{"formula": "PdV", "sg": "P4/mmm", "xc": "WC+SOC", "computed band-gap energy [eV]": 0.00}
{"formula": "C2SiTi", "sg": "P3m1", "case": "at 6 GPa", "xc": "DD-r2SCANH", "computed band-gap energy [eV]": 1.53}
{"formula": "Al2InSb3", "sg": "Imm2", "xc": "SOGGA11-X", "computed band-gap energy [eV]": 2.98}
{"formula": "ZrSn2S4Se2", "sg": "P3m1", "case": "-3% uniaxial strain along [11-20]", "xc": "HSE06+D3(BJ)", "computed band-gap energy [eV]": 0.84}
{"formula": "antimony trisulfide (Sb2S3)", "sg": "P2_1/c", "case": "ε_biax = -0.8% in the (010) plane", "xc": "HISS+SOC", "computed band-gap energy [eV]": 2.47, "measured": "unstrained Sb2S3 (orthorhombic, Pnma): band gap = 1.7 eV (300 K)"}
{"formula": "Al2CS", "sg": "P-4m2", "case": "at 1.5 GPa", "xc": "GW (G0W0@r2SCAN)", "computed band-gap energy [eV]": 1.44}
{"formula": "Ag2LaP2Sr", "sg": "P-3m1", "xc": "HSE", "computed band-gap energy [eV]": 0.00}
{"formula": "SnNb2O6", "sg": "C2/c", "case": "-2.4% uniaxial strain along [100]", "xc": "DD-RSH-CAM", "computed band-gap energy [eV]": 2.80, "measured": "unstrained SnNb2O6 (C2/c): optical gap = 2.33 eV (roughly, with about 2.45 eV in most powders from a flux, at an unstated temperature, by diffuse reflectance)"}
{"formula": "AgK5O2Po", "sg": "P4/mmm", "xc": "DD-RSH-CAM", "computed band-gap energy [eV]": 3.39}
{"formula": "CuIr2Rh", "sg": "P4mm", "xc": "HSE", "computed band-gap energy [eV]": 0.00}
{"formula": "AsMoN", "sg": "Cmc2_1", "xc": "r2SCAN+rVV10", "computed band-gap energy [eV]": 0.00}
{"formula": "hafnium dichloride (HfCl2)", "sg": "R3m", "xc": "r2SCAN+rVV10", "computed band-gap energy [eV]": 1.05}